Computed values

Within PET-MAD-S 1.6 (machine-learned potential), orthorhombic GePbSn2 (Pmm2, no. 25) is found to have a lowest optical phonon at the zone centre (negative if imaginary) of 33.79 cm⁻¹.

tetragonal PbSb (I-4m2, no. 119) was studied in PBE, where its volume equals 31.7 Å³ per atom.

SnMgO2 (P4mm) (at 2 GPa) was studied in PBE+D3(BJ), where its change in volume equals -7.634 %.

Within PET-OMAD-S (machine-learned potential), cubic Cu3P4Zn3 (P-43m, no. 215) is found to have a lowest optical phonon at the zone centre (negative if imaginary) of 61.36 cm⁻¹.

monoclinic HfSi4Ti3 (Pm, no. 6) (uniaxial [100] strain of -4.5%) was studied in WC, where its density of states within about 0.2 eV of the Fermi level equals 0.272 states/eV per atom.

monoclinic HfPtS4 (P2/m, no. 10) ((100)-plane biaxial strain: -3.6%) was studied in HSE06@PBE, where its theoretical smallest direct gap equals 1.650 eV.

Within PBE+D3(BJ), rhombohedral As4S3Te3 (R3m, no. 160) is found to have a lowest optical phonon at the zone centre (negative if imaginary) of 15.19 cm⁻¹.

Within PET-OMat-S (machine-learned potential), ZrAg (Pm-3m) is found to have an energy relative to the P4/nmm structure of 145.6 meV/atom.

Within PBEsol, orthorhombic Pb5SSe2Te2 (Imm2, no. 44) is found to have a theoretical smallest direct gap of 0.200 eV.

Within PBEsol, rhombohedral Ga3In2P5 (R3m, no. 160) is found to have a hole mass (harmonic mean over directions) of 0.206 m_e.

Within PBEsol, cubic CaO6Sn2Sr (Fm-3m, no. 225) (at 2.5 gigapascals) is found to have a lattice constant a of 8.030 Å, a density of 5.914 g/cm³, a mean distance to the nearest neighbour of 2.174 Å, a shortest distance from Sn to its first shell of neighbours of 2.008 Å, a longest distance from Sn to its first shell of neighbours of 2.008 Å and a change in volume of -1.484 %.

tetragonal Ge2LaNi2 (I4/mmm, no. 139) was studied in LDA, where its density of states within about 0.2 eV of the Fermi level equals 0.772 states/eV per atom.

Within PBEsol, CeScSi-type GdGeTi ((001)-plane biaxial strain: -1%) is found to have a net moment of 2.82 μB per atom. Experimentally, unstrained GdGeTi (I4/mmm) has a saturation moment per atom of 2.333 μB (polycrystal, 10 K, saturation magnetisation).

rhombohedral HfO6Pb2Ti (R3m, no. 160) was studied in rSCAN, where its mean electron mass equals 1.24 electron masses.

InBP2 (R3m) was studied in PBE (remark: doubtful: the gap is so narrow that the bands may be crossed or inverted), where its theoretical band gap equals 0.02 eV.

rhombohedral AuCuLi4Sb2 (R3m, no. 160) was studied in PET-OMat-S (machine-learned potential), where its elastic constant C44 equals 18.39 GPa.

TiTaO4 (I-4m2) was studied in PW91, where its density of states within about 0.2 eV of the Fermi level equals 0.681 states/eV per atom, its spin polarisation near the Fermi level equals 89.59 % and its largest spin moment on one atom equals 0.669 μB.

cubic titanium orthosilicate (F-43m, no. 216) was studied in PBEsol, where its shear modulus (Hill average) equals 25.67 GPa, its Young's modulus (Hill average) equals 71.71 GPa, its elastic constant C11 equals 138.5 GPa, its elastic constant C12 equals 104.6 GPa and its elastic constant C44 equals 33.87 GPa.

A free-standing 2D crystal of chromium germanium telluride (strained -1.2% along both in-plane axes) was studied in PBEsol, where its mean distance to the nearest neighbour equals 2.574 Å, its height between the outermost atoms equals 3.448 Å, its shortest distance from Te to its first shell of neighbours equals 2.588 Å and its longest distance from Te to its first shell of neighbours equals 2.719 Å.

Within PBEsol, CuPt-type As2GaIn (remark: doubtful) is found to have an elastic constant C44 of 28.34 GPa, a Poisson's ratio (Hill average) of 0.280, a Vickers hardness (empirical estimate) of 4.675 GPa, a longitudinal speed of sound in a polycrystal of 4.353 km/s, a transverse speed of sound in a polycrystal of 2.407 km/s and an elastic Debye temperature of 269.6 K.

Within r2SCAN+rVV10, monoclinic GeO3Sn (C2/m, no. 12) ((001)-plane biaxial strain: +0.75%) is found to have a volume of 13.6 Å³ per atom.

Within GLLB-SC, cubic thallium tantalum selenide (I-43m, no. 217) is found to have a theoretical smallest direct gap of 3.917 eV.

Within LDA, Ga6AsSb5 (Cm) (+2.25% shear strain between [001] and [010]) is found to have an energy relative to the unstrained cell of 1.015 meV/atom and a shear stress of 0.555 GPa.

Within PBE, trigonal AlGa3N3Sb (P3m1, no. 156) is found to have a density of states within about 0.2 eV of the Fermi level of 0.161 states/eV per atom.